Formula & Symmetry & Functional & Cell volume per atom [A^3/atom] & expt. \\
\hline
Hf3ZrAl2 & P-3m1 & HSE & 20 & - \\
CaMg$_8$Pt$_4$Sr$_2$Y & #8 & GGA-PBEsol & 23 & - \\
Ge$_2$LaMnPd & #119 & GGA-PBEsol & 19 & - \\
CSi$_7$ & #12 & r²SCAN & 19 & - \\
AlN$_2$SiTi$_4$ & #187 & GGA-PBEsol & 12 & - \\
Au6In2Sn & C2/m & MACE-MPA-0 (machine-learned potential) & 20 & - \\
CoRhSe$_4$Ti & #8 & MACE-MPA-0 (machine-learned potential) & 18 & - \\
Cs$_2$S$_3$TeY$_2$ & #156 & HSE & 31 & - \\
CoSi$_2$Y$_2$ & #12 & SevenNet-0 (machine-learned potential) & 19 & - \\
GaIn$_3$SSe$_3$ & #26 & HSE06+D3 & 28 & - \\
InAl5 & P2/m & r²SCAN & 18 & - \\
O$_9$Pb$_3$Sc$_4$ & #166 & HSE & 14 & - \\
FeNi$_4$Pd & #12 & MACE-MPA-0 (machine-learned potential) & 12 & - \\
GaSiV$_4$ & #123 & MS-PBEl & 13 & - \\
Y3Ru2In & P4/mmm & r²SCAN & 22 & - \\
MgO$_3$Ti & #2 & r²SCAN+D3(BJ) & 14 & MgO3Ti (R-3): volume = 10.25 Å³/atom (diffraction) \\